First-principles data

| compound | space group | system | method | remark | result | experiment |
|---|---|---|---|---|---|---|
| monoclinic LaSeO₃F | P2₁/m | - | SevenNet-l3i5+D3(BJ) (machine-learned potential) | - | minimum optical phonon frequency ω_min at the Γ point (imaginary modes negative) 32.95 cm^-1 | - |
| In3GaNAs3 | P3m1 | - | PET-OMat-S (machine-learned potential) | - | bulk modulus B 58 GPa | - |
| tetragonal Ca₃MgAg₂ | P4/mmm | - | PET-MAD-S 1.6 (machine-learned potential) | - | minimum optical phonon frequency ω_min at the Γ point (imaginary modes negative) 61.44 cm^-1 | - |
| tetragonal AgMn₂InTe₄ | I4̄2m | +0.75% biaxial strain in the (001) plane | DD-RSH-CAM | - | net magnetization 0.00 μB/atom | - |
| trigonal TaReS₂Se₂ | P3m1 | - | HSE06+D3(BJ) | - | computed bandgap 0.00 eV | - |
| tetragonal NbSbP₂O₁₀ | P4mm | - | PBEsol | without LO-TO splitting | highest-frequency Γ mode without LO–TO splitting 1148 cm^-1 | - |
| trigonal PbZn₃SSe₃ | P3m1 | - | r²SCAN | - | ΔEf -0.73 eV/atom | - |
| BaMgAgGe2 | I-4m2 | - | r²SCAN+D3(BJ) | - | volume 23.1 A^3/atom | - |
| β-LuBO₃ | - | - | HSE06 | - | computed bandgap 6.89 eV | - |
| cubic Nb | Im3̄m | - | r²SCAN | - | bulk modulus B 174 GPa | bulk modulus = 170 GPa |
| cubic Sr₄In₆O₁₂Te | I4̄3m | - | LC-ωPBE | - | bulk modulus B 68 GPa | - |
| cubic Li₂PtH₆ | Fm3̄m | +1.2% biaxial strain in the (001) plane | HSE06 | - | computed Eg (direct) 5.585 eV | - |
| trigonal Ag₃AuSn₂ | P3̄m1 | on the lattice of Pd3AuSn2 | HSE06 | - | electronic density of states near the Fermi level (within about 0.2 eV) 0.284 states/eV per atom | - |
| TiSnO4 | Pmma | 2 + 2 superlattice | r²SCAN | - | computed bandgap 2.53 eV | - |
| rhombohedral GaAlPSb | R3m | - | LDA | - | transverse elastic wave velocity in the polycrystal 3.048 km s⁻¹; Debye temperature ΘD from the average sound velocity 350.7 K | - |
| cubic RbLi₂Sb | Fm3̄m | - | HSE12 | - | volume 25.1 A^3/atom | - |
| monoclinic MgPbSn₂S₃Se | Pm | - | MN15 | doubtful | computed Eg (direct) 1.684 eV | - |
| orthorhombic MgZr₃Pt₂AuAl₂ | Amm2 | - | PBEsol | - | electronic density of states near the Fermi level (within about 0.2 eV) 0.377 states/eV per atom; modulus of rigidity (Hill average) 60.71 GPa; VRH-averaged elastic modulus E 160.0 GPa; Poisson's ratio (Hill) 0.318; polycrystalline longitudinal sound velocity 4.867 km s⁻¹; transverse elastic wave velocity in the polycrystal 2.516 km s⁻¹ | - |
| hexagonal AuAg₃ | P6₃/mmc | - | HSE06 | doubtful: it includes the strain energy of another functional's geometry | ΔEf -0.03 eV/atom | - |
| Cs2SeI4 | I4/mmm | - | PBEsol | - | total (electronic + ionic) dielectric constant 7.3 | - |
| trigonal Cd₂ZnS₂Te | P3m1 | - | PET-OMAD-S (machine-learned potential) | - | ΔEf -0.50 eV/atom | - |
| BaLa2Ga3 | P4/mmm | on the lattice of CaLa2Ga3 | r²SCAN | - | minimum optical phonon frequency ω_min at the Γ point (imaginary modes negative) 62.01 cm^-1 | - |
| wurtzite CdO | - | - | SOGGA | - | minimum optical phonon frequency ω_min at the Γ point (imaginary modes negative) 54.40 cm^-1 | - |
| trigonal IrCu₂ | P3̄m1 | - | r²SCAN | - | volume 12.7 A^3/atom | - |